DFT results

We ran DFT (r2SCAN) on body-centered tetragonal indium (1.5 GPa) (remark: doubtful) and found that its ρph(300 K) in the ab plane is 8.899 μΩ cm, its ρc (phonon-limited, 300 K) is 8.938 μΩ cm, its total EPC strength λ is 1.080 and its electron mean free path at 300 K is 8.370 nm. Experimentally, In (I4/mmm) at ambient pressure has a resistivity of 8.33 μΩ cm (in the basal plane, 298 K) and an electron–phonon coupling constant of 0.805 (inversion of superconducting tunnelling spectra). Experimentally, In (tetragonal, I4/mmm) at ambient pressure has a resistivity of 8 μΩ cm (single crystal, along c, 298 K).
We ran DFT-PBEsol on A15 HgTi3 (Pm-3n, cubic) and found that its ρ_calc is 8.511 g/cm^3, its average distance from each atom to its closest neighbor is 2.636 Å, its a is 5.121 Å and its mean distance between the mercury site and the 12 closest atoms is 2.863 Å. In the lab, it shows a = 5.189 Å (A15, gamma phase, 540-760 C).